{"compound": "Bi4 S1 Se1", "space_group": "Pc", "method": "MACE-MPA-0 (machine-learned potential)", "remark": "doubtful: it relaxed to a cell whose proportions differ from the given one's by over 8%; without LO-TO splitting", "highest Γ-point phonon frequency [cm-1]": 237}
{"compound": "Nb1 Se5 Ta1", "space_group": "Amm2", "system": "under 1.5 GPa", "method": "GGA-PBEsol", "density of states N(E) averaged over approximately E_F ± 0.2 eV [states/eV per atom]": 0.583}
{"compound": "Al2 As2 Ga1 N1", "space_group": "P3m1", "system": "constrained to the Al₂GaNP₂ lattice", "method": "HSE", "calculated energy band gap [eV]": 0.0}
{"compound": "Au1 Pd1 Sn8", "space_group": "C222", "system": "biaxially strained by -2.25% in the (001) plane, cell otherwise fixed", "method": "r²SCAN", "nearest-neighbor distance averaged over all atoms [Å]": 2.787, "shortest bond length from Pd to its first coordination sphere [Å]": 2.776, "longest Pd bond length in the first coordination shell [Å]": 2.785}
{"compound": "Zn3S2Se", "space_group": "Cm", "system": "-0.8% uniaxial strain along [100]", "method": "GGA-PBEsol", "atomic volume [Å3/atom]": 20}
{"compound": "Ag3 K1 O2", "space_group": "P3̄m1", "method": "MACE-MPA-0 (machine-learned potential)", "atomic volume [Å3/atom]": 23}
{"compound": "Co3 Mg1 O4", "space_group": "P2/m", "system": "-3.6% [010] uniaxial strain, lateral dimensions fixed", "method": "GGA-PBEsol", "density of states N(E) averaged over approximately E_F ± 0.4 eV [states/eV per atom]": 0.669, "largest single-site spin moment (m_max) [Bohr magnetons]": 2.324, "strain energy [meV atom⁻¹]": 11.12, "uniaxial normal stress (compression negative) [GPa]": -11.77}
{"compound": "ZnCdO2", "space_group": "P4/mmm", "method": "r²SCAN", "atomic volume [Å3/atom]": 12}
{"compound": "Mo1 N6 Ta2 W3", "space_group": "Amm2", "system": "uniaxially strained by +4.5% along [010]", "method": "PET-MAD-S 1.6 (machine-learned potential)", "atomic volume [Å3/atom]": 11}
{"compound": "B2 TiPd", "space_group": "Pm-3m", "method": "optB88-vdW", "atomic volume [Å3/atom]": 16, "experiment": "volume = 16.08 Å³/atom (diffraction)"}
{"compound": "NbSTe", "space_group": "P-6m2", "system": "P-6m2 order with 5% unlike pairs", "method": "PBE+D3(BJ)", "remark": "doubtful", "density of states N(E) averaged over approximately E_F ± 0.4 eV [states/eV per atom]": 0.770}
{"compound": "Cu1 Ni1 V1", "space_group": "Imm2", "method": "GGA-PBEsol", "longest Ni bond length in the first coordination shell [Å]": 2.530}
{"compound": "Al2 O6 Sr1 Zr1", "space_group": "P4/mmm", "system": "under 2 GPa", "method": "GGA-PBEsol", "atomic volume [Å3/atom]": 10}
{"compound": "kappa-phase Hf₉W₄Co", "method": "GGA-PBE", "largest single-site spin moment (m_max) [Bohr magnetons]": 0.000}
{"compound": "tetragonal perovskite strontium zirconium oxide", "method": "GGA-PBEsol", "density [g/cm3]": 5.481, "nearest-neighbor distance averaged over all atoms [Å]": 2.187, "lattice parameter a [Å]": 5.744, "unit-cell parameter c [Å]": 8.332, "⟨d⟩ from the Zr site to its 6 NNs [Å]": 2.087, "experiment": "density = 5.3 g/cm³ (tetragonal perovskite, 1173 K, theoretical density), a = 5.85, c = 8.295 Å (tetragonal, high-temperature form, above 900 C)"}
{"compound": "Al1 As3 Ga2", "space_group": "Imm2", "method": "SCAN", "calculated minimum direct band gap [eV]": 0.946}